Calculations on Zn2RuGa3 (R-3m) with r²SCAN yield an energy of formation of -0.04 eV per atom.
Calculations on Ag2CdGeS4 (I-4) (+1.5% isotropic strain within the (001) plane) with PBEsol yield a calculated smallest direct gap of 0.674 eV. In the lab, unstrained Ag2CdGeS4 (Pna21) shows a band gap of 2.32 eV (UV/vis/NIR diffuse reflectance).
With HSE06, we obtain for AlIn3NP3 (Cm) (+1.2% [100]/[010] shear strain) a calculated band gap of 0.49 eV.
With HSE06, we obtain for NaMgCuF6 (P312) (remark: doubtful) a hole mass (harmonic mean over directions) of 7.312 m_e.
With rVV10, we obtain for B4P3N (Imm2) (+2% isotropic strain within the (010) plane) a volume of 15.5 Å³ per atom.
Calculations on KAg4NBr2 (R-3m) with PET-OMat-S (machine-learned potential) yield an energy of formation of -0.07 eV per atom.
Calculations on InGeS3 (P-31m) with r2SCAN+rVV10 yield a mean electron mass of 0.20 electron masses.
With PET-OMat-S (machine-learned potential), we obtain for caesium germanium bromide (Pnma) an energy of formation of -1.23 eV per atom.
Calculations on V5RuGe2 (P-4m2) with WC yield a density of states within about 0.2 eV of the Fermi level of 0.539 states/eV per atom.
Calculations on Hf2Mn3Ir (R-3m) (-3% biaxial strain in the (11-20) plane) with r²SCAN (remark: not the ground state) yield a density of states within about 0.2 eV of the Fermi level of 0.737 states/eV per atom, a spin polarisation near the Fermi level of 21.09 %, a largest spin moment on one atom of 2.815 μB, an energy relative to the unstrained cell of 26.54 meV/atom and a mean in-plane stress, positive in tension of -7.785 GPa.
With PBEsol, we obtain for SrScAl2 (Amm2) a density of states within about 0.2 eV of the Fermi level of 0.673 states/eV per atom, a mean Fermi velocity of 3.028 10⁵ m/s, a shear modulus (Hill average) of 29.70 GPa, a Young's modulus (Hill average) of 72.22 GPa, a Drude plasma energy (mean over directions) of 2.781 eV and a resistivity times mean free path, ρλ (mean over directions) of 26.39 10⁻¹⁶ Ω m².
With r²SCAN, we obtain for Ga2Al2BP5 (R3m) ((10-10)-plane biaxial strain: +1.5%, cell clamped out of plane) a lowest optical phonon at the zone centre (negative if imaginary) of 70.77 cm⁻¹.
Calculations on In2AlSb3 (P3m1) with SG4 yield a volume of 32.6 Å³ per atom.
With PET-OMat-S (machine-learned potential), we obtain for rubidium cadmium trichloride (P6_3/mmc) (+0.75% isotropic strain within the (10-10) plane) (remark: without LO-TO splitting) a top optical phonon of 240 cm⁻¹.
With PET-OMat-S (machine-learned potential), we obtain for Ta3NbCo2 (Fmm2) a bulk modulus of 209 GPa.
With BEEF-vdW, we obtain for Zr3Ru2NiGa3 (P-62m) a volume of 16.8 Å³ per atom.
Calculations on VSn3Se8 (P2/m) with HSEsol yield a largest spin moment on one atom of 1.883 μB.
With LDA, we obtain for TaNi2 (Fd-3m) a density of states within about 0.2 eV of the Fermi level of 1.391 states/eV per atom.
Calculations on Mg4Si3GeN8 (P1) (+2.4% uniaxial strain along [010], other dimensions held) with PBEsol yield a calculated band gap of 3.42 eV.
With HSE06, we obtain for Cd3BiI3 (Pm) a mean electron mass of 0.10 electron masses.
Calculations on Ni2AuAg3 (P4/mmm) with WC yield a density of states within about 0.2 eV of the Fermi level of 1.048 states/eV per atom, a spin polarisation near the Fermi level of -39.93 % and a largest spin moment on one atom of 0.216 μB.
With r2SCAN+D4, we obtain for KHCl2 (I4/mcm) an energy of formation of -1.48 eV per atom.
Calculations on Sr2IrZnC (P4/mmm) (in the Sr2IrAuC lattice) with r2SCAN+SOC yield a calculated band gap of 0.00 eV.
Calculations on Mo3PtSe8 (R-3) with v2-sregTM yield a density of states within about 0.4 eV of the Fermi level of 0.366 states/eV per atom, a spin polarisation near the Fermi level of -42.35 % and a largest spin moment on one atom of 1.478 μB.
With LDA, we obtain for GaB3As3Sb (P3m1) a volume of 16.4 Å³ per atom.
With PBEsol, we obtain for Cd3PBrI2 (Pm) (+1.5% uniaxial strain along [010]) (remark: without LO-TO splitting) a top optical phonon of 344 cm⁻¹.
With PET-OMAD-S (machine-learned potential), we obtain for MgB2C2 (I4/mcm) (remark: doubtful: the cell is unstable against strain in DFT) an elastic constant C11 of 371.8 GPa, an elastic constant C12 of 450.1 GPa, an elastic constant C13 of -31.13 GPa, an elastic constant C33 of 214.8 GPa and an elastic constant C44 of 7.07 GPa.
With HSE06, we obtain for Ni4CuAl3 (P4/mmm) a density of states within about 0.2 eV of the Fermi level of 0.315 states/eV per atom.
Calculations on rocksalt zinc(II) oxide (Fm-3m) (ε_[001] = -1.5%, uniaxial) with PBEsol on HSE06 bands with spin–orbit coupling yield an electron mobility at 300 K (mean over directions) of 380.6 cm²/(V s), an electron mobility at 300 K (along the stress) of 392.6 cm²/(V s) and an electron mobility at 300 K (across the stress, on average) of 374.5 cm²/(V s). When unstrained ZnO (wurtzite, P63mc) is measured, the electron mobility is 200 cm²/(V s) (bulk).
With r2SCAN+D3(BJ), we obtain for ZnAl2Se2S2 (P2) a mean electronic relative permittivity of 5.234 and a long-wavelength refractive index (mean over directions) of 2.288.
Calculations on β-gallia (-3% isotropic strain within the (001) plane) with HSE06 yield a calculated band gap of 4.35 eV. Measurements on unstrained Ga2O3 (β, C2/m) find a band gap of 4.8 eV (298 K).
With r²SCAN, we obtain for Ba5N2S2 (C2/m) a mean electron mass of 0.39 electron masses.